Simulation summary

r2SCAN+U run on monoclinic CeTaO₄ finished: me* = 1.40 m0
r2SCAN+rVV10 run on SnIrSe₄ (No. 12) finished: CIELAB lightness L* = 66, CIELAB a* = -3, CIELAB b* (+ yellow, − blue) = -6, C* (CIELAB color) = 6
r2SCAN+rVV10 run on YCI (C2/m) finished: shear elastic modulus = 16.6 GPa, Young's modulus E = 42.4 GPa, Poisson's ratio ν = 0.28, volumetric mass density = 5.14 g/cm³, bulk modulus (K) = 29.0 GPa, universal anisotropic index = 2.1; vs experimental value: bulk modulus 37 GPa (layered monoclinic C2/m, 300 K, neutron powder diffraction under pressure)
DFT-r2SCAN run on 27R-SiC finished: single-crystal elastic constant C11 = 525 GPa, single-crystal elastic constant C12 = 109 GPa, single-crystal elastic constant C13 = 51.2 GPa, single-crystal elastic constant C33 = 575 GPa, single-crystal elastic constant C44 = 173 GPa, single-crystal elastic constant C14 = 6.1 GPa
r2SCAN+U run on BaFe₂(PO₄)₂ (No. 152) finished: me* (∥ ab) = 0.77 m0, electron mass parallel to the c-axis = 2.5 m0
DFT-r2SCAN run on RbNaRuO₃ (No. 15) finished: n-type DOS effective mass = 8.1 m0, NC (300 K) = 5.8e+20 cm⁻³, energy distance from the lowest conduction band to the next = 0.02 eV, mh = 3.7 m0, valence band DOS mass = 4.1 m0, Nv at room temperature = 2.1e+20 cm⁻³
r2SCAN+rVV10 run on Na₂ScPaTe₄ (No. 10) finished: atomic volume = 30 Å³ per atom
DFT-r2SCAN run on LaPt₂InSi (No. 129) finished: 450 nm reflectance = 41 %, 550 nm reflectance = 46 %, 633 nm reflectance = 47 %, 650 nm reflectance = 47 %
DFT-r2SCAN run on LaNi₅Al₇ (No. 44) finished: ρλ figure of merit along the worst transport axis = 50.0 ×10⁻¹⁶ Ω m²
DFT-r2SCAN run on Y₄ZrSi₃ (No. 162) finished: single-crystal elastic constant C11 = 164 GPa, single-crystal elastic constant C12 = 51.9 GPa, single-crystal elastic constant C13 = 41.3 GPa, single-crystal elastic constant C33 = 136 GPa, single-crystal elastic constant C44 = 58.3 GPa, single-crystal elastic constant C15 = 4.5 GPa
DFT-r2SCAN run on In₃AlP₄ (No. 215) finished: me* = 0.15 m0
DFT-HSE06 run on Rb₃PuF₆ (No. 5) finished: theoretical direct gap Eg^dir = 3.37 eV